Simulation summary

Compound & Space group & System & Theory & Result & measured \\
\hline
open-framework Si (Si24) & - & +3.38% shear strain between [010] and [001] & LDA & wavenumber of the lowest-lying optical phonon at the Brillouin zone centre (negative if imaginary) 54.26 cm-1 & - \\
Sc3AgAs2Se2 & P-4m2, tetragonal & - & LDA & ΔE_f -0.90 eV per atom & - \\
MoAs & P-6m2, hexagonal & -3% uniaxial strain along [0001], other dimensions held & rMS-RPBEl & calculated bandgap energy 0.00 eV & - \\
CoTi2 & I4/mcm, tetragonal & on the lattice of Zr2Co & PBEsol & electronic DOS in a window of about ±0.2 eV centered on the Fermi energy 1.432 states/eV per atom & - \\
Ta4Ti4SiGe3 & Amm2, orthorhombic & +1.2% biaxial strain in the (100) plane & MACE-MPA-0 (machine-learned potential) & atomic volume 17.4 Å3/atom & - \\
ε-InSe & P-6m2 & - & r2SCAN+rVV10 & calculated bandgap energy 0.80 eV & band gap = 1.31 eV (4 K, near-band-edge photoluminescence peak) \\
BaNaSeF & P4/nmm, tetragonal & - & r2SCAN & atomic volume 24.3 Å3/atom & - \\
Ga3AlP4 & R3m & - & PBE0 & atomic volume 20.4 Å3/atom & - \\